CuAu-ordered Ga₀.₅Al₀.₅As [P4̄m2, tetragonal] / GFN1-xTB (tight binding) / VRH shear modulus G: 29.38 GPa / Young's modulus E in the Hill approximation: 76.09 GPa / Poisson's ratio νH in the Hill approximation: 0.295 / empirical Vickers hardness estimate: 4.437 GPa / polycrystalline longitudinal sound velocity: 4.743 km/s / polycrystalline transverse sound velocity: 2.558 km/s
rock-salt RbBr / PBE / VRH shear modulus G: 6.35 GPa / Young's modulus E in the Hill approximation: 16.18 GPa / C11: 27.26 GPa / C12: 4.30 GPa / C44: 4.17 GPa / Poisson's ratio νH in the Hill approximation: 0.275 [experiment: shear modulus = 6.35 GPa (rock salt, single crystal, 300 K, Hill average of measured single-crystal constants, ultrasonic pulse), Young's modulus = 16.71 GPa (NaCl structure, polycrystal, 298 K, Voigt-Reuss-Hill average of single-crystal constants, from single-crystal elastic constants), C11 = 31.7 GPa (single crystal, 298 K, adiabatic), C12 = 4.9 GPa (rock-salt), C44 = 3.8 GPa (cubic, single crystal, 300 K), Poisson's ratio = 0.301 (rock salt, single crystal, 300 K, Hill average of measured single-crystal constants, ultrasonic pulse)]
half-Heusler LuNiSb [F-43m] / PBEsol / VRH shear modulus G: 67.33 GPa / Young's modulus E in the Hill approximation: 167.1 GPa / C11: 211.8 GPa / C12: 55.26 GPa / C44: 60.87 GPa
zinc-blende GaP [F4̄3m, cubic] / PET-OMAD-S (machine-learned potential) / VRH shear modulus G: 45.11 GPa / Young's modulus E in the Hill approximation: 113.6 GPa / C11: 119.0 GPa / C12: 58.14 GPa / C44: 58.75 GPa / Poisson's ratio νH in the Hill approximation: 0.259 [experiment: shear modulus = 58 GPa (zincblende, isotropic polycrystal average), Young's modulus = 142.9 GPa (zincblende, isotropic polycrystal average), C11 = 141.2 GPa (cubic ZnS structure), C12 = 62.03 GPa, C44 = 70.28 GPa (single crystal, 300 K), Poisson's ratio = 0.31 (single crystal)]
HfZrC [R3m, rhombohedral] / SevenNet-l3i5 (machine-learned potential) / VRH shear modulus G: 43.45 GPa / Young's modulus E in the Hill approximation: 116.3 GPa / C11: 235.5 GPa / C12: 99.78 GPa / C13: 62.24 GPa / C33: 182.1 GPa
VZr₂CN₂ [P3m1, trigonal] / PET-MAD-S 1.6 (machine-learned potential) / VRH shear modulus G: 148.5 GPa / Young's modulus E in the Hill approximation: 366.7 GPa / C11: 417.6 GPa / C12: 136.0 GPa / C13: 141.8 GPa / C33: 401.1 GPa
KH [Fm-3m] / PET-OMAD-S (machine-learned potential) / VRH shear modulus G: 10.78 GPa / Young's modulus E in the Hill approximation: 25.75 GPa / C11: 30.97 GPa / C12: 5.63 GPa / C44: 9.67 GPa / highest zone-center phonon frequency of the computed cell: 756.3 cm⁻¹
zinc-blende ZnSe / PET-OMAD-S (machine-learned potential) / VRH shear modulus G: 27.78 GPa / Young's modulus E in the Hill approximation: 72.56 GPa / C11: 85.27 GPa / C12: 50.92 GPa / C44: 38.34 GPa / Poisson's ratio νH in the Hill approximation: 0.306 [experiment: shear modulus = 29.1 GPa, Young's modulus = 70.3 GPa, C11 = 81 GPa (cubic, 293 K), C12 = 50.6 GPa (295 K, ultrasonic pulse echo), C44 = 39.84 GPa (zinc blende), Poisson's ratio = 0.28 (sphalerite, CVD material)]
Heusler SnNi₂Zr / PBEsol (remark: doubtful: differences from other cells or methods may come from unequal k-meshes, smearings or other settings) / VRH shear modulus G: 52.93 GPa / Young's modulus E in the Hill approximation: 143.5 GPa / C11: 206.1 GPa / C12: 144.6 GPa / C44: 76.15 GPa
BeK₄Sb₂ [R3̄m, rhombohedral] / PBEsol / VRH shear modulus G: 5.47 GPa / Young's modulus E in the Hill approximation: 14.55 GPa / C11: 24.98 GPa / C12: 8.80 GPa / C13: 5.89 GPa
AlB₂N₂P [P3m1, trigonal] / PBEsol / VRH shear modulus G: 102.7 GPa / Young's modulus E in the Hill approximation: 263.5 GPa / C11: 326.6 GPa / C12: 144.3 GPa / C13: 91.95 GPa / C33: 524.4 GPa
Mo₃Ag [Pm3̄m, cubic] / EAM (force field) / VRH shear modulus G: 47.52 GPa / Young's modulus E in the Hill approximation: 129.2 GPa / C11: 190.1 GPa / C12: 135.3 GPa / C44: 68.73 GPa / Poisson's ratio νH in the Hill approximation: 0.360
AlCuTi₂ [I4/mmm, tetragonal] / MACE-MPA-0 (machine-learned potential) / VRH shear modulus G: 46.45 GPa / Young's modulus E in the Hill approximation: 121.8 GPa / C11: 133.2 GPa / C12: 85.22 GPa / C13: 96.21 GPa / C33: 147.5 GPa
zinc-blende ZnO, uniaxial [001] strain of -1% / PBEsol / VRH shear modulus G: 38.68 GPa / Young's modulus E in the Hill approximation: 106.7 GPa / strain energy per atom: 0.266 meV/atom / Poisson's ratio νH in the Hill approximation: 0.380 / polycrystalline longitudinal sound velocity: 5.892 km/s [experiment: unstrained ZnO (P63mc): shear modulus = 45.6 GPa (polycrystal, 298 K, density 5700 kg/m3, read from graph), Young's modulus = 119 GPa (ceramic, 298 K, 0.5% porosity), longitudinal speed of sound = 6340 m/s; unstrained ZnO (wurtzite, P63mc): Poisson's ratio = 0.353 (Voigt average from measured single-crystal stiffnesses)]
Tl₃Lu [Pm3̄m, cubic] / PBEsol / VRH shear modulus G: 16.78 GPa / Young's modulus E in the Hill approximation: 45.80 GPa / C11: 71.81 GPa / C12: 48.75 GPa / C44: 21.58 GPa / Poisson's ratio νH in the Hill approximation: 0.365
NiAs-type PdSb / PBEsol / VRH shear modulus G: 34.51 GPa / Young's modulus E in the Hill approximation: 94.62 GPa / C11: 159.6 GPa / C12: 114.4 GPa / C13: 90.96 GPa / C33: 187.8 GPa
TaWMo2 [P2/m] / EAM (force field) / VRH shear modulus G: 115.2 GPa / Young's modulus E in the Hill approximation: 301.1 GPa / Poisson's ratio νH in the Hill approximation: 0.308 / polycrystalline longitudinal sound velocity: 5.394 km/s / polycrystalline transverse sound velocity: 2.843 km/s / Debye temperature (elastic): 373.9 K
Rh₂AlSc [P4/mmm, tetragonal] / PET-OMAD-S (machine-learned potential) / VRH shear modulus G: 77.69 GPa / Young's modulus E in the Hill approximation: 201.7 GPa / highest zone-center phonon frequency of the computed cell: 307.2 cm⁻¹ / Poisson's ratio νH in the Hill approximation: 0.298 / polycrystalline longitudinal sound velocity: 5.836 km/s / polycrystalline transverse sound velocity: 3.130 km/s
Al4As3Sb [I-42m] / GFN1-xTB (tight binding) / VRH shear modulus G: 24.59 GPa / Young's modulus E in the Hill approximation: 65.90 GPa / C11: 89.46 GPa / C12: 58.29 GPa / C13: 58.34 GPa / C33: 88.63 GPa
GaTiY [P4/nmm, tetragonal] / PET-OMat-S (machine-learned potential) / VRH shear modulus G: 32.88 GPa / Young's modulus E in the Hill approximation: 85.22 GPa / C11: 100.5 GPa / C12: 69.07 GPa / C13: 44.68 GPa / C33: 109.9 GPa
BaH2 [Fm-3m] / LDA / VRH shear modulus G: 17.73 GPa / Young's modulus E in the Hill approximation: 45.15 GPa / C11: 52.98 GPa / C12: 23.30 GPa / C44: 19.97 GPa
3R-InCuO₂, P = 3 GPa / PBEsol / VRH shear modulus G: 35.94 GPa / Young's modulus E in the Hill approximation: 99.89 GPa / C11: 194.8 GPa / C12: 90.44 GPa / C13: 124.9 GPa
InPt₃ [Pm3̄m, cubic], at the lattice parameters of Ag₃In / PET-OMAD-S (machine-learned potential) / VRH shear modulus G: 30.23 GPa / Young's modulus E in the Hill approximation: 83.38 GPa / C11: 148.8 GPa / C12: 98.22 GPa / C44: 34.06 GPa / Poisson's ratio νH in the Hill approximation: 0.379
InZrN₂ [P4/mmm, tetragonal], 1/1 superlattice / MACE-MPA-0 (machine-learned potential) / VRH shear modulus G: 71.78 GPa / Young's modulus E in the Hill approximation: 189.2 GPa / Poisson's ratio νH in the Hill approximation: 0.318 / polycrystalline longitudinal sound velocity: 5.950 km/s / polycrystalline transverse sound velocity: 3.072 km/s / Debye temperature (elastic): 438.0 K
Al₅NbTaTi [P4/mmm, tetragonal] / PET-OMAD-S (machine-learned potential) / VRH shear modulus G: 70.20 GPa / Young's modulus E in the Hill approximation: 176.2 GPa / C11: 175.8 GPa / C12: 114.2 GPa / C13: 73.54 GPa / C33: 205.9 GPa
chalcopyrite SnZnAs₂ / PET-OMAD-S (machine-learned potential) / VRH shear modulus G: 29.08 GPa / Young's modulus E in the Hill approximation: 74.78 GPa / C11: 82.15 GPa / C12: 45.30 GPa / C13: 45.85 GPa / C33: 85.36 GPa [experiment: Young's modulus = 97.7 GPa]
InGa₂As₂Sb [I4̄m2, tetragonal] / PET-OMAD-S (machine-learned potential) / VRH shear modulus G: 28.24 GPa / Young's modulus E in the Hill approximation: 72.19 GPa / C11: 97.84 GPa / C12: 22.18 GPa / C13: 41.95 GPa / C33: 80.12 GPa
cubic Li₂S / PET-OMAD-S (machine-learned potential) / VRH shear modulus G: 31.25 GPa / Young's modulus E in the Hill approximation: 73.42 GPa / C11: 78.80 GPa / C12: 17.05 GPa / C44: 31.50 GPa / Poisson's ratio νH in the Hill approximation: 0.175
AlCuAgTi [P4mm, tetragonal] / MACE-MPA-0 (machine-learned potential) / VRH shear modulus G: 49.41 GPa / Young's modulus E in the Hill approximation: 130.4 GPa / C11: 171.6 GPa / C12: 86.43 GPa / C13: 105.8 GPa / C33: 145.8 GPa
MgGeN₂ [R3̄m, rhombohedral] / PET-MAD-S 1.6 (machine-learned potential) / VRH shear modulus G: 155.1 GPa / Young's modulus E in the Hill approximation: 372.7 GPa / C11: 470.9 GPa / C12: 142.9 GPa / C13: 42.96 GPa / C33: 481.4 GPa
Pt₂Ba [Fd3̄m, cubic] / PET-OMAD-S (machine-learned potential) / VRH shear modulus G: 44.16 GPa / Young's modulus E in the Hill approximation: 117.3 GPa / C11: 162.0 GPa / C12: 89.44 GPa / C44: 50.35 GPa / Poisson's ratio νH in the Hill approximation: 0.328
Ba2Mg4Bi3As [Cm] / PET-OMAD-S (machine-learned potential) / VRH shear modulus G: 21.62 GPa / Young's modulus E in the Hill approximation: 53.93 GPa / highest zone-center phonon frequency of the computed cell: 250.8 cm⁻¹ / formation energy referenced to the P3̄m1 phases of BaMg₂Bi₂ and BaMg₂As₂: 17.73 meV/atom / Poisson's ratio νH in the Hill approximation: 0.247 / polycrystalline longitudinal sound velocity: 3.379 km/s